{"formula": "CoVO4", "sg": "C2/m", "xc": "r2SCAN", "remark": "doubtful", "direction-averaged hole mass m_h (harmonic mean) [m₀]": 1.160}
{"formula": "Sc2CuAgO4", "sg": "P2/m", "xc": "MACE-MPA-0 (machine-learned potential)", "V/N [A^3/atom]": 13.7}
{"formula": "Sr2Bi3", "sg": "Pnna", "xc": "HSE06", "calculated band gap [eV]": 0.00}
{"formula": "orthorhombic strontium hafnate", "sg": "Pnma", "xc": "r2SCAN", "calculated largest eigenvalue gap in the neighborhood of the Fermi level [eV]": 4.784, "calculated energy gap between occupied and unoccupied states [eV]": 4.784, "lab value": "SrHfO3 (Pnma): band gap = 6.1 eV (film, spectroscopic ellipsometry)"}
{"formula": "RhPtNiAl3(110)", "sg": "P4mm", "case": "4.1 Å thick film", "xc": "r2SCAN", "surface formation energy [J/m^2]": 1.73}
{"formula": "AuCu3", "sg": "Pmmm", "xc": "EAM (force field)", "V/N [A^3/atom]": 12.8, "lab value": "AuCu3 (Pm-3m): volume = 13.08 Å³/atom (diffraction)"}
{"formula": "Fr2ThI6", "sg": "P-3m1", "xc": "HSE06", "V/N [A^3/atom]": 51.8}
{"formula": "MgTi2O4", "sg": "I41/amd", "xc": "SCAN+rVV10", "density of states N(E) averaged over approximately E_F ± 0.4 eV [states/eV per atom]": 0.579}
{"formula": "Ba2LaAg5S6", "sg": "C2/m", "case": "tellurium atom occupying a sulfur lattice site (next to 5 Ag), 1 out of 12", "xc": "LDA", "remark": "doubtful: it includes the strain energy of another functional's geometry", "energy of substitution [eV]": 0.84}
{"formula": "InSb2Te4", "case": "neutral tellurium antisite on the indium site in a sheet, 28-atom supercell", "xc": "PBEsol", "density of states N(E) averaged over approximately E_F ± 0.4 eV [states/eV per atom]": 0.422}
{"formula": "La2Zn4InGa3", "sg": "P-4m2", "case": "neutral vacancy on the zinc sublattice (site 1 of 3), 30-atom supercell", "xc": "PBEsol", "density of states N(E) averaged over approximately E_F ± 0.4 eV [states/eV per atom]": 0.360}
{"formula": "Li2UN2(11-20)", "sg": "P-3m1", "case": "8.6 Å thick film", "xc": "PBEsol", "surface formation energy [J/m^2]": 1.36}